We ran r2SCANh on AuCl<sub>2</sub>Li in #135 and found that its volume is 22.6 Å³/atom. When SrCl2 in P-3m1 is calculated with vdW-DF3-opt2, the volume is 31.0 Å³/atom. In experiments on SrCl2 (Fm-3m), the volume is 28.30 Å³/atom (diffraction). We ran r2SCAN on NpO<sub>8</sub>PoV<sub>2</sub> in #44 and found that its volume is 14.1 Å³/atom. We ran r2SCAN+rVV10 on Ca<sub>2</sub>I<sub>6</sub>Th in #156 and found that its volume is 38.7 Å³/atom. When Cl<sub>4</sub>Cs<sub>2</sub>O<sub>2</sub>U in #12 is calculated with r2SCAN, the volume is 29.7 Å³/atom. Experimentally, Cl4Cs2O2U (C2/m) has a volume of 29.24 Å³/atom (diffraction). We ran PBE on K2BaSn4 in I4/mcm and found that its volume is 40.3 Å³/atom. When N<sub>7</sub>Sc<sub>6</sub>Ta<sub>3</sub> in #164 (spin-paired calculation) is calculated with r2SCAN, the volume is 12.2 Å³/atom. When Cl<sub>4</sub>P in #1 is calculated with r2SCAN+D4, the volume is 29.4 Å³/atom.